TiCrCo2Sb2 (R3m), +1% uniaxial strain along [11-20] | DFT (PBEsol) | net magnetic moment: 0.33 μB per atom
tetragonal CoCu2NiTi4 (#99), +3.6% isotropic strain within the (110) plane | r2SCAN meta-GGA | net magnetic moment: 0.17 μB per atom
rhombohedral FeNi (#166) | optB88-vdW | net magnetic moment: 1.56 μB per atom [expt.: Fe0.5Ni0.5 (alloy, Fm-3m): saturation moment per atom = 1.56 μB (single crystal, 300 K, disordered, volume magnetization)]
Nb3V2N5 (I4/mmm), -1.5% biaxial strain in the (001) plane | DFT (PBEsol) | net magnetic moment: 0.16 μB per atom
NaCl-type OV, keeping the VN lattice | r2SCAN meta-GGA | net magnetic moment: 1.22 μB per atom
trigonal Fe2MnNi9 (#164), -3% isotropic strain within the (0001) plane | DFT (PBEsol) | net magnetic moment: 1.15 μB per atom
K2NiSn2O6 (C2221) | r2SCAN meta-GGA | net magnetic moment: 0.18 μB per atom
orthorhombic F7FeTl2Zn (#74) | PBE+U | net magnetic moment: 0.00 μB per atom
Ca4Co3F14 (P-62m) | PBE+U | net magnetic moment: 0.14 μB per atom
tetragonal Cu4GaNbO8 (#119) | DFT (PBEsol) | net magnetic moment: 0.27 μB per atom
tetragonal EuLaO8P2 (#119), +2% isotropic strain within the (110) plane | DFT (PBEsol) | net magnetic moment: 0.50 μB per atom
R-MnO2 | LDA+U (remark: not the ground state) | net magnetic moment: 1.00 μB per atom
tetragonal NiO2Zn (#115) | DFT (PBEsol) (remark: not the ground state) | net magnetic moment: 0.00 μB per atom
Mn2CoNi (Pmmm), at 8 GPa | PW91 | net magnetic moment: 0.00 μB per atom
monoclinic FeMn3P4 (#6) | AM05 | net magnetic moment: 0.52 μB per atom
rhombohedral Co2Ni2Pt (#160), +2.4% isotropic strain within the (0001) plane | r2SCAN meta-GGA | net magnetic moment: 1.12 μB per atom
AsCrSe4, 2D sheet, in-plane ε_xx = ε_yy = +1.5% | HSEsol (remark: doubtful: the k-mesh, or the interpolation on it, may be too coarse) | net magnetic moment: 0.43 μB per atom
cubic AlNi3 (#221), keeping the Pt3Al lattice | r2SCAN meta-GGA | net magnetic moment: 0.27 μB per atom [expt.: unstrained AlNi3 (L12, Pm-3m): saturation moment per atom = 0.0575 μB]
orthorhombic FeNiPd (#44), -3% strain applied along the [010] axis | r2SCAN meta-GGA | net magnetic moment: 1.35 μB per atom
hematite (Fe2O3) | DFT (PBEsol) | net magnetic moment: 0.00 μB per atom [expt.: saturation moment per atom = 0.002 μB (α (hematite), in a saturating field, along perpendicular to [111], weak ferromagnetic moment of canted antiferromagnet)]
rhombohedral Co3Y (#166) | DFT (PBEsol) | net magnetic moment: 0.82 μB per atom [expt.: saturation moment per atom = 0.38 μB (crystalline, average Co moment)]
tetragonal C2GeMn6Zn (#123), +1.5% [001] uniaxial strain, lateral dimensions fixed | DFT-LDA | net magnetic moment: 0.72 μB per atom
VTaO4 (P-4m2), on the lattice of ScTaO4 | DFT (PBE) | net magnetic moment: 0.33 μB per atom
hexagonal Mn3Sn2V3 (#187) | SCAN (remark: doubtful) | net magnetic moment: 0.56 μB per atom
rhombohedral Ni3O6Te (#146), -3% biaxial strain in (0001), no Poisson relaxation | r2SCAN meta-GGA | net magnetic moment: 0.20 μB per atom
monoclinic FeO6Si2Zn (#15) | PBE+U | net magnetic moment: 0.40 μB per atom
rhombohedral FeInLa2O6 (#148) | r2SCAN meta-GGA | net magnetic moment: 0.50 μB per atom
FeCo3Pt2 (P3m1) | DFT-LDA | net magnetic moment: 1.32 μB per atom
tetragonal LaMn2Si2 (#139), +3% biaxial strain in (001), no Poisson relaxation | revPBE | net magnetic moment: 0.74 μB per atom [expt.: LaMn2Si2 (I4/mmm): net moment = 0.688 μB/atom (give or take 0.08, the ferromagnetic component of a canted order, at 3 K, by neutron diffraction, on a powder)]
rhombohedral Fe3InO6 (#146) | DFT (PBE) | net magnetic moment: 0.50 μB per atom
fcc Co | PW91 | net magnetic moment: 1.61 μB per atom [expt.: saturation moment per atom = 1.75 μB (fcc)]
monoclinic Cu2F7NaNi (#15) | PBE+U | net magnetic moment: 0.00 μB per atom